Computed values

PET-OMat-S (machine-learned potential) run on trigonal CdHgZnSe3 in P3m1, no. 156 finished: lowest ω_opt(Γ) (< 0 if imaginary) = 26.57 cm^-1
AM05 run on α-WO3 in P4/ncc, no. 130 (remark: doubtful: it includes the strain energy of another functional's geometry) finished: ΔE (vs. P21/c phase) = 2.25 meV atom⁻¹
GLLB-SC run on trigonal ordered ZnSe0.5Te0.5 in P3m1, no. 156, -1.2% uniaxial strain along [0001] finished: electron effective mass = 0.12 m_e
PBEsol run on beta-quartz SiO2, -1% uniaxial strain along [0001] finished: mean atomic volume = 14 Å³/atom; vs experiment: unstrained SiO2 (P6222): volume 13.23 Å³/atom (diffraction)